Simulation summary

According to r2SCAN+rVV10, NaAlSnS4 [#82] has a net spin moment of 0.00 μ_B/atom.
According to r2SCAN, ZrBrCl4 [#5] has a splitting between the top two valence bands at the VBM of 0.17 eV, a minimum CB to CB+1 separation ΔE_min around the CBM of 1.03 eV, a smallest energy separation to the next band among states near the valence band maximum of 0.04 eV and a limited electron density-of-states effective mass (r2SCAN) of 2.41 mₑ.
According to r2SCAN+rVV10, GaAlAs2 [#156] has a static dielectric constant ε0 of 11.7.
At the rev-vdW-DF2 level, IBrCl [#2] shows an average volume per atom of 34.2 Å³ per atom.
According to HSE06, TeI2 [#12] has a theoretical smallest direct gap of 0.75 eV.
Experiment gives IrAs3 (Im-3) a volume of 18.97 Å³/atom (diffraction). According to r2SCAN, IrAs3 [Im-3] has an average volume per atom of 19.3 Å³ per atom.
According to PBEsol, SrAu4Tl [#216] has a logarithmic average phonon frequency ω_log of 5.5 meV, a clean-limit London penetration depth of 60 nm, a ξ0 (clean limit) of 80 nm, a superconducting gap anisotropy on the Fermi surface of 33 % and an electron–phonon coupling constant times mean square phonon energy of 52 meV².
At the r2SCAN level, LiSr3NbN4 [#52] shows an average volume per atom of 16.8 Å³ per atom.